Simulation summary

IrPt₃Al₆ (P3m1) by DFT-PBEsol -> E_form -1.0 eV atom⁻¹
LaSi₂TaO₈ (I-4m2) by SevenNet-l3i5 (machine-learned potential) -> average volume per atom 12 Å³/atom
MoCrO₆ (Amm2) by r2SCAN+rVV10 -> ρ_calc 3.661 g/cm^3, average nearest-neighbor distance 1.688 Å, length of lattice vector a 6.877 Å, unit-cell parameter b 5.687 Å, lattice parameter c 5.659 Å, average distance from the Mo site to its 6 nearest neighbors 1.972 Å
KFe₂S₆ (Fd-3m), at a pressure of 8 GPa by RPBE (remark: not the ground state) -> electronic DOS in a window of about ±0.4 eV centered on the Fermi energy 0.734 states/eV per atom, spin polarization near E_F -23.96 %, maximum spin magnetic moment on a single atom 1.290 μB
In2ScGa2AlN6 (Cm) by DFT-PBEsol -> length of lattice vector a 12.19 Å, unit-cell parameter b 3.333 Å, lattice parameter c 7.901 Å, ρ_calc 5.609 g/cm^3, average nearest-neighbor distance 1.974 Å, lattice angle β of the conventional cell 104.6 deg
AuCuCd2Si2 (F222) by MACE-MPA-0 (machine-learned potential) -> E_form 0.2 eV atom⁻¹
TaNbN2 (P-6m2), +4.5% uniaxial strain along [11-20] by PET-OMat-S (machine-learned potential) -> average volume per atom 11 Å³/atom
BSbO₄ (I4₁/amd) by DFT-PBEsol -> static dielectric constant κ 12
Ni8As6BiSb (Fmm2), +3% uniaxial strain along [001], other dimensions held by SevenNet-l3i5 (machine-learned potential) -> energy difference ΔE with respect to the unstrained lattice 5.669 meV atom⁻¹, longitudinal stress in uniaxial tension (+) or compression (−) 3.699 GPa
ZrTi3O8 (P2/m) by rigid-ion Morse (force field) -> average volume per atom 11 Å³/atom
Ta2NbBiO10 (Amm2) by PET-MAD-S 1.6 (machine-learned potential) -> lowest optical-branch frequency at the BZ center (negative for an imaginary mode) 40.06 cm⁻¹
WMoS3Se (P3m1), -1.5% biaxial strain in the (0001) plane by HSE06@PBE -> theoretical lowest direct bandgap 2.060 eV
tetragonal SiS₂ by HSE06@PBE -> theoretical bandgap 4.3 eV
Hf₂Cd (I4/mmm) by DFT-PBE -> theoretical bandgap 0.0 eV
KTe₂O₆ (Fd-3m) by DFT (r2SCAN) -> average volume per atom 16 Å³/atom; vs lab value: KTe2O6 (C2/m): volume = 14.34 Å³/atom (diffraction)
Hf3ZrC4 (R-3m), -0.75% uniaxial strain along [0001] by PET-OMat-S (machine-learned potential) -> energy difference ΔE with respect to the unstrained lattice 0.799 meV atom⁻¹, longitudinal stress in uniaxial tension (+) or compression (−) -2.730 GPa
ZrMoS₄ (P-6m2), (0001) biaxial strain, ε = -1.6% by PBE+D3(BJ) -> energy difference ΔE with respect to the unstrained lattice 7.163 meV atom⁻¹, average in-plane normal stress (+ tensile, − compressive) -3.822 GPa
SrCaTi₂O₆ (I4mm) by DFT-PBEsol -> E_form -3.2 eV atom⁻¹
η2-AlCu by DFT-PBE -> average volume per atom 14 Å³/atom; vs lab value: volume = 14.03 Å³/atom (diffraction)
Cs₂PtCl₆ (Fm-3m), uniaxial strain ∥ [001]: +1.5%, transverse dimensions constant by DFT-PBE -> average nearest-neighbor distance 2.666 Å, shortest Pt–neighbor distance in the first coordination shell 2.354 Å, longest Pt bond length in the first coordination shell 2.354 Å
NaLaSn₂O₆ (Fm-3m) by DFT-PBE -> average volume per atom 14 Å³/atom
tetragonal CsO₂ (I4/mmm), at a pressure of 2 GPa by revPBE -> electronic DOS in a window of about ±0.2 eV centered on the Fermi energy 2.284 states/eV per atom, average v_F 0.817 10⁵ m/s, orientationally averaged unscreened plasma frequency 1.641 eV, ω_p (basal plane) 1.254 eV, unscreened plasma frequency along c 2.220 eV, ρ_0λ averaged over transport directions 14.71 10⁻¹⁶ Ω m²
SrHI (P4/nmm) by PBE+D3(BJ) -> static dielectric constant κ 9
NaGaSeTe (P-6m2) by r2SCAN+D3(BJ) -> ρ_calc 3.995 g/cm^3, average nearest-neighbor distance 2.635 Å, length of lattice vector a 4.113 Å, lattice parameter c 16.98 Å, average distance from the Na site to its 4 nearest neighbors 2.952 Å
zinc-blende SiGe by DFT (r2SCAN) -> energy relative to the I212121 ordering 5.955 meV atom⁻¹
Mg₂BrCl₃ (Cm) by MACE-MPA-0+D3(BJ) (machine-learned potential) -> average volume per atom 23 Å³/atom
anatase-type SnO₂ (I4₁/amd) by DFT-PBEsol -> theoretical lowest direct bandgap 1.864 eV; vs lab value: SnO2 (P42/mnm): band gap = 3.7 eV (n-type)
V₆PtPd (P4/mmm), (001) biaxial strain, ε = -0.5% by DFT-PBE -> length of lattice vector a 4.138 Å, lattice parameter c 6.482 Å, ρ_calc 9.085 g/cm^3, average nearest-neighbor distance 2.627 Å, shortest Pd–neighbor distance in the first coordination shell 2.629 Å, longest Pd bond length in the first coordination shell 3.241 Å
Cu2MnSnS4 (I-4) by RPBE -> net magnetic moment μ 0.6 μB per atom; vs lab value: Cu2MnSnS4 (I-42m): saturation moment per atom = 0.5875 μB (in a saturating field, 1.4 K, vibrating-sample magnetometry)
fcc Au, (001) biaxial strain, ε = +0.8% by DFT (LDA) -> electronic DOS in a window of about ±0.2 eV centered on the Fermi energy 0.282 states/eV per atom, average v_F 13.43 10⁵ m/s, energy difference ΔE with respect to the unstrained lattice 0.231 meV atom⁻¹, average in-plane normal stress (+ tensile, − compressive) 0.399 GPa
Ag₃Fe₃MnO₈ (R-3m) by PBE+U -> average volume per atom 12 Å³/atom
Ti₃GeO₈ (P3m1), (11-20) biaxial strain, ε = +2% by DFT-PBEsol -> electron effective mass 1.35 m_0